DFT results

We ran GGA-PBE on CuAu3 (Pm-3m, cubic) (in the unit cell of LiAu3) and found that its free-carrier plasma energy averaged over all directions is 7.189 eV and its product of resistivity and electron mean free path, averaged over directions is 10.38 10⁻¹⁶ Ω m². When HgPNI2 (Amm2) (at 3 GPa) is calculated with optB88-vdW (remark: doubtful: the k-points may have missed a band edge, or a crossing of bands), the electron effective mass m* is 0.71 mₑ. We ran GGA-PBEsol on PbSn4S5 (I4/mmm, tetragonal) (+1.6% isotropic strain within the (001) plane) and found that its a-axis lattice constant is 4.147 Å, its c-axis length is 28.78 Å, its theoretical density is 5.652 g/cc, its average nearest-neighbour interatomic distance is 2.845 Å, its shortest S–X distance (X in the first shell) is 2.819 Å and its longest center-to-vertex distance in the S coordination polyhedron is 2.944 Å. In the lab, unstrained PbSn4S5 (montesite) shows a density of 5.66 g/cm³ (natural, massive; species status uncertain). When ordered ZnSe0.2Te0.8 (R3m, rhombohedral) is calculated with TPSS, the calculated E_g^dir is 0.934 eV. We ran GGA-PBE on CoNiSi4 (R-3m, rhombohedral) (+2% isotropic strain within the (10-10) plane) and found that its DOS near E_F (about ±0.4 eV) is 0.238 states/eV per atom, its E_strained − E_unstrained is 8.715 meV atom⁻¹ and its average of the two in-plane principal stresses (tension taken as positive) is 5.125 GPa. We ran WC on lutetium tantalate (P-4m2, tetragonal) and found that its average volume per atom is 11.1 Å3/atom. Measurements on LuTaO4 (P2/c) find a volume of 11.92 Å³/atom (diffraction). When CsCeO2 (P4/mmm, tetragonal) (+1% axial strain in the [001] direction) is calculated with LDA (remark: doubtful), the DOS near E_F (about ±0.2 eV) is 1.221 states/eV per atom and the spin polarization ratio near the Fermi energy is 53.51 %. We ran GGA-PBE on InGaNAs (R3m) (+2.4% biaxial strain in the (0001) plane) and found that its a-axis lattice constant is 3.802 Å, its c-axis length is 19.49 Å, its theoretical density is 5.583 g/cc, its average nearest-neighbour interatomic distance is 2.277 Å, its shortest As–X distance (X in the first shell) is 2.507 Å and its longest center-to-vertex distance in the As coordination polyhedron is 2.570 Å. When MnFe3 (P4/mmm, tetragonal) (+3% isotropic strain within the (100) plane) is calculated with PET-OMat-S (machine-learned potential), the average volume per atom is 11.5 Å3/atom. When NbMoRuAu (F-43m) (at 2 GPa) is calculated with GGA-PBE, the average volume per atom is 16.4 Å3/atom. When stannite Cu2CdSiTe4 (I-42m) is calculated with r²SCAN (remark: without LO-TO splitting), the ω_max(Γ) is 352 cm^-1. When AgO4I (I-42m) is calculated with r2SCAN+rVV10 (remark: without LO-TO splitting), the ω_max(Γ) is 811 cm^-1. We ran GGA-PBE on ordered Al0.25Ga0.75N (Cc, monoclinic) (remark: doubtful: it includes the strain energy of another functional's geometry) and found that its energy per atom referenced to the Cm-ordered phase with 42% unlike pairs is -1.163 meV atom⁻¹. We ran revTPSS on TiRuCN (R3m, rhombohedral) and found that its average volume per atom is 10.0 Å3/atom. When Ba2TiSnO6 (P4/mmm, tetragonal) (+0.8% isotropic strain within the (100) plane) is calculated with PET-OMat-S (machine-learned potential), the E_strained − E_unstrained is 1.543 meV atom⁻¹ and the average of the two in-plane principal stresses (tension taken as positive) is 2.192 GPa. We ran PBE+U on Gd2Co17C3 (R-3m, rhombohedral) and found that its max. atomic spin moment m_s is 6.960 μ_B. We ran PET-OMat-S (machine-learned potential) on a sheet of CrFeBr6 (+0.8% biaxial strain in its plane) (remark: not the ground state) and found that its E_strained − E_unstrained is 9.107 meV atom⁻¹ and its average in-plane stress (tensile positive) is -0.412 N/m. When tantalum monocarbide (P6_3/mmc, hexagonal) is calculated with GGA-PBE, the DOS near E_F (about ±0.2 eV) is 0.433 states/eV per atom. We ran GGA-PBEsol on C40 tungsten disilicide ((11-20) biaxial strain, ε_∥ = +2%, ε_⊥ = 0) and found that its E_strained − E_unstrained is 18.43 meV atom⁻¹ and its average of the two in-plane principal stresses (tension taken as positive) is 10.64 GPa. When HfZrTi2O8 (P2, monoclinic) is calculated with GGA-PBEsol, the calculated E_g^dir is 3.130 eV. When MgZnSSe (P3m1) (at 1.5 GPa) is calculated with GLLB-SC, the orientationally averaged effective hole mass (harmonic average) is 0.458 mₑ. When aluminum antimonide (-1.5% isotropic strain within the (001) plane) is calculated with SevenNet-0 (machine-learned potential), the E_strained − E_unstrained is 2.738 meV atom⁻¹ and the average of the two in-plane principal stresses (tension taken as positive) is -0.981 GPa. We ran GGA-PBEsol on NiAs2O6 (P-31m, trigonal) and found that its a-axis lattice constant is 4.801 Å, its c-axis length is 4.387 Å, its theoretical density is 5.774 g/cc and its average nearest-neighbour interatomic distance is 1.875 Å. Measurements on NiAs2O6 (P-31m) find a = 4.758, c = 4.435 Å (neutron powder diffraction). When ordered AlP0.25As0.75 (I-42m, tetragonal) is calculated with GGA-PBE, the theoretical density is 3.311 g/cc, the average nearest-neighbour interatomic distance is 2.428 Å, the a-axis lattice constant is 5.672 Å, the c-axis length is 11.34 Å and the average distance from the Al site to its 4 nearest neighbors is 2.456 Å.